When cubic sodium iodide (NaI) in No. 225 is calculated with revTPSS, the elastic constant C33 is 32.4 GPa, the elastic constant C44 is 7.1 GPa and the elastic constant C66 is 7.1 GPa. In experiments on it, the C44 is 7.33 GPa (300 K).

We ran optB88-vdW on rock-salt YbSe in Fm-3m and found that its elastic constant C33 is 145 GPa, its elastic constant C44 is 29.0 GPa and its elastic constant C66 is 29.0 GPa.

When chalcopyrite zinc tin arsenide is calculated with revPBE+D3, the elastic constant C33 is 90.1 GPa, the elastic constant C44 is 42.8 GPa and the elastic constant C66 is 43.1 GPa.

We ran DFT (PBEsol) on alpha-tungsten carbide and found that its elastic constant C33 is 990 GPa, its elastic constant C44 is 321 GPa and its elastic constant C66 is 244 GPa. Experiment gives it a C33 of 972 GPa (single crystal) and a C44 of 328 GPa (single crystal, ultrasonic pulse-echo).

When CsCl-type cesium iodide in No. 221 is calculated with MS2, the elastic constant C33 is 23.7 GPa, the elastic constant C44 is 6.1 GPa and the elastic constant C66 is 6.1 GPa. Experimentally, it has a C44 of 6.29 GPa (CsCl type, single crystal, 298 K, adiabatic).

We ran DFT (PBE) on H-phase Ti₂CS and found that its elastic constant C33 is 354 GPa, its elastic constant C44 is 159 GPa and its elastic constant C66 is 118 GPa.

We ran MS2 on sinoite (disilicon dinitride oxide) and found that its elastic constant C33 is 333 GPa, its elastic constant C44 is 142 GPa and its elastic constant C66 is 78.1 GPa.

We ran revTPSS on otavite (cadmium carbonate) and found that its elastic constant C33 is 96.9 GPa, its elastic constant C44 is 32.9 GPa and its elastic constant C66 is 42.0 GPa.

We ran DFT (PBEsol) on rock-salt VN in Fm-3m and found that its elastic constant C33 is 683 GPa, its elastic constant C44 is 131 GPa and its elastic constant C66 is 131 GPa. In the lab, VN (Fm-3m) shows a C44 of 133 GPa (film, line-focus acoustic microscopy).

When smithsonite (zinc carbonate) in No. 167 is calculated with r²SCAN+D4, the elastic constant C33 is 169 GPa, the elastic constant C44 is 47.3 GPa and the elastic constant C66 is 76.7 GPa.

When Bi2Ga4O9 in Pbam is calculated with PBE0, the elastic constant C33 is 221 GPa, the elastic constant C44 is 68.7 GPa and the elastic constant C66 is 77.4 GPa.

We ran rVV10 on C15 ZrCr₂ in No. 227 and found that its elastic constant C33 is 252 GPa, its elastic constant C44 is 60.4 GPa and its elastic constant C66 is 60.4 GPa.